First-principles data

- CaLi$_{4}$Mg$_{2}$N$_{6}$Si$_{2}$ (P$\bar{1}$): an estimate of Ce³⁺'s light (PBEsol ΔSCF and a learned potential's force constants) Ce(III) luminescence Stokes shift (est.) 0.23 eV, predicted full width at half maximum of each of the two Ce³⁺ emission sub-bands at 300 K 217 meV